| Formula | Symmetry | System | Functional | Remark | Result | expt. |
|---|---|---|---|---|---|---|
| AlCd2Mg3Sc2 | Immm, no. 71 | - | LAK | - | density of states within about 0.4 eV of the Fermi level 0.424 states/eV per atom | - |
| Ca4HfNb3N8 | R-3m | neutral H interstitial, 32-atom cell | hybrid DFT (HSE06) | - | density of states within about 0.4 eV of the Fermi level 0.208 states/eV per atom | - |
| Al3Ga5N6P2 | Cm, no. 8 | B_Al (site 3 of 3), 1 in 6 | r²SCAN+SOC | - | density of states within about 0.4 eV of the Fermi level 0.031 states/eV per atom | - |
| NbTiZn4 | F-43m, no. 216 | - | vdW-DF3-opt2 | - | density of states within about 0.4 eV of the Fermi level 0.983 states/eV per atom | - |
| HfRuSb | F-43m, no. 216 | Sb_Ru^×, 24-atom cell | DFT (LDA) | - | density of states within about 0.4 eV of the Fermi level 0.464 states/eV per atom | - |
| CuAl2-type BFe2 | - | - | r²SCAN+rVV10 | - | density of states within about 0.4 eV of the Fermi level 0.481 states/eV per atom; spin polarisation near the Fermi level -37.26 %; largest spin moment on one atom 2.360 μB | ordered moment 1.9 μB (tetragonal CuAl2-type, for Fe) |
| In2OY4 | P2_1/m, no. 11 | C_O, 1 in 4 | DFT (PBEsol) | - | density of states within about 0.4 eV of the Fermi level 0.736 states/eV per atom | - |
| InO4W | Cmmm, no. 65 | - | r²SCAN+SOC | - | density of states within about 0.4 eV of the Fermi level 0.238 states/eV per atom | - |
| β-AuTi3 | Pm-3n, no. 223 | Cd_Au, 1 in 16 | DFT (r2SCAN) | - | density of states within about 0.4 eV of the Fermi level 0.977 states/eV per atom | - |
| TiCo2Se3 | P21/m | - | GAM | - | density of states within about 0.4 eV of the Fermi level 0.723 states/eV per atom; spin polarisation near the Fermi level -74.64 %; largest spin moment on one atom 1.743 μB | - |
| Ag2Cu3Pt | Cm, no. 8 | Pd_Pt, 1 in 9 | DFT (PBEsol) | - | density of states within about 0.4 eV of the Fermi level 0.326 states/eV per atom | - |
| AgCaLaMg | P4mm, no. 99 | - | DFT (r2SCAN) | - | density of states within about 0.4 eV of the Fermi level 0.816 states/eV per atom | - |
| SSe7TaW3 | Cm, no. 8 | - | DFT (r2SCAN) | doubtful: a reported test of magnetic order or of stability may not show what is said of it | density of states within about 0.4 eV of the Fermi level 0.258 states/eV per atom | - |
| C3N4Zr7 | C2/m, no. 12 | S_N (site 1 of 2), 1 in 12 | DFT (LDA) | - | density of states within about 0.4 eV of the Fermi level 0.268 states/eV per atom | - |
| Ba2MgSi4Zn3 | P-4m2, no. 115 | Ga_Zn (4-fold site), 1 in 12 | DFT (PBEsol) | - | density of states within about 0.4 eV of the Fermi level 0.236 states/eV per atom | - |
| AlCNNb | P3m1, no. 156 | O_C, 1 in 9 | DFT (PBEsol) | - | density of states within about 0.4 eV of the Fermi level 0.413 states/eV per atom | - |